{"formula": "Ga2AlSb3", "sg": "Imm2", "xc": "rSCAN", "volume per atom [Å³ per atom]": 29.1}
{"formula": "Lu8Te", "sg": "P-62m", "xc": "PET-OMat-S (machine-learned potential)", "volume per atom [Å³ per atom]": 28.8, "measured": "volume 28.74 Å³/atom (diffraction)"}
{"formula": "C2Si5", "sg": "Imma", "xc": "DFT (PBE)", "volume per atom [Å³ per atom]": 19.1}
{"formula": "Ge3HfO8", "sg": "P2/m", "xc": "DFT (r2SCAN)", "volume per atom [Å³ per atom]": 10.1}
{"formula": "Hg2ZnTe3", "sg": "Imm2", "case": "+0.75% biaxial strain in the (010) plane", "xc": "DFT-LDA", "volume per atom [Å³ per atom]": 31.3}
{"formula": "Nb5MoN6", "sg": "P-6m2", "case": "-3% biaxial strain in the (0001) plane", "xc": "DFT-LDA", "volume per atom [Å³ per atom]": 9.8}
{"formula": "CsCl-type AlRh", "xc": "DFT-LDA", "volume per atom [Å³ per atom]": 12.9}
{"formula": "CoNi7Ge4Si4", "sg": "Pm", "case": "+2% biaxial strain in the (010) plane", "xc": "SevenNet-0 (machine-learned potential)", "volume per atom [Å³ per atom]": 12.9}
{"formula": "Sc2Ge2Se5", "sg": "P-3m1", "xc": "rVV10", "volume per atom [Å³ per atom]": 24.4}
{"formula": "LiNbS3", "sg": "R3c", "xc": "r2SCAN+D3(BJ)-ATM", "volume per atom [Å³ per atom]": 19.1}
{"formula": "Ti8C5", "sg": "R-3m", "case": "at 12 GPa", "xc": "GFN1-xTB (tight binding)", "volume per atom [Å³ per atom]": 11.3}
{"formula": "HfCo2Si2", "sg": "I4/mmm", "xc": "r2SCAN+rVV10", "volume per atom [Å³ per atom]": 13.0}
{"formula": "BiAlO3", "sg": "R3m", "case": "at 5 GPa", "xc": "PET-MAD-S 1.6 (machine-learned potential)", "volume per atom [Å³ per atom]": 10.8}
{"formula": "barium aluminum tantalate (Ba2AlTaO6)", "sg": "P4/mmm", "xc": "DFT (PBEsol)", "volume per atom [Å³ per atom]": 12.7}
{"formula": "KLaRu2O6", "sg": "P4/mmm", "case": "-2.4% uniaxial strain along [001]", "xc": "DFT (PBE)", "volume per atom [Å³ per atom]": 12.3}
{"formula": "BST50 (BaSrTi2O6)", "sg": "Pmm2", "xc": "DFT (PBE)", "volume per atom [Å³ per atom]": 12.8}
{"formula": "B2 TiRu", "sg": "Pm-3m", "case": "at 6 GPa", "xc": "DFT (PBE)", "volume per atom [Å³ per atom]": 14.3, "measured": "TiRu (Pm-3m) at ambient pressure: volume 14.47 Å³/atom (diffraction)"}
{"formula": "MnFe2Pt9", "sg": "P4/mmm", "xc": "DFT (PBE)", "volume per atom [Å³ per atom]": 15.0}
{"formula": "GaAlPAs", "sg": "Pmm2", "case": "-2.4% uniaxial strain along [010]", "xc": "PET-OMAD-S (machine-learned potential)", "volume per atom [Å³ per atom]": 21.3}
{"formula": "Ag3Cu3AlSn", "sg": "Pm", "case": "+2.4% biaxial strain in the (001) plane", "xc": "MACE-MPA-0 (machine-learned potential)", "volume per atom [Å³ per atom]": 16.1}
{"formula": "CuPt-ordered InP0.5As0.5", "xc": "PBEsol+D3(BJ)", "volume per atom [Å³ per atom]": 26.0}
{"formula": "CoNiAl5", "sg": "Cm", "xc": "EAM (force field)", "volume per atom [Å³ per atom]": 15.0}
{"formula": "omega-titanium", "xc": "vdW-DF", "volume per atom [Å³ per atom]": 17.6, "measured": "Ti (P63/mmc): volume 17.66 Å³/atom (diffraction)"}
{"formula": "Hg3Bi2", "sg": "Pn-3m", "xc": "DFT (PBEsol)", "volume per atom [Å³ per atom]": 33.4}
{"formula": "FePt3", "sg": "P4/mmm", "case": "+0.5% biaxial strain in the (001) plane", "xc": "DFT (PBEsol)", "volume per atom [Å³ per atom]": 14.4, "measured": "unstrained FePt3 (Pm-3m): volume 14.42 Å³/atom (diffraction)"}
{"formula": "CoSe", "sg": "P63/mmc", "case": "+0.5% uniaxial strain along [0001]", "xc": "CHGNet 0.3.0 (machine-learned potential)", "remark": "doubtful: it relaxed to a cell whose proportions differ from the given one's by over 8%", "volume per atom [Å³ per atom]": 14.3, "measured": "unstrained CoSe (P63/mmc): volume 15.12 Å³/atom (diffraction)"}
{"formula": "ZrTiSi4", "sg": "Amm2", "case": "-0.5% biaxial strain in the (001) plane", "xc": "DFT (PBE)", "volume per atom [Å³ per atom]": 15.5}
{"formula": "Fe8Co7Ni", "sg": "P4/mmm", "case": "-3% biaxial strain in the (001) plane", "xc": "EAM (force field)", "volume per atom [Å³ per atom]": 11.2}
{"formula": "ordered Si0.5Sn0.5", "sg": "Cm", "case": "+3% biaxial strain in the (001) plane", "xc": "DFT (PBEsol)", "volume per atom [Å³ per atom]": 21.6}
{"formula": "MgNiO2", "sg": "R-3m", "case": "+2.4% biaxial strain in the (0001) plane", "xc": "rigid-ion Morse (force field)", "volume per atom [Å³ per atom]": 9.7}
{"formula": "InGa4P3As2", "sg": "R3m", "case": "-2% biaxial strain in the (10-10) plane", "xc": "DFT (PBEsol)", "volume per atom [Å³ per atom]": 21.5}
{"formula": "TaNb4CN4", "sg": "Amm2", "xc": "DFT (PBE)", "volume per atom [Å³ per atom]": 11.0}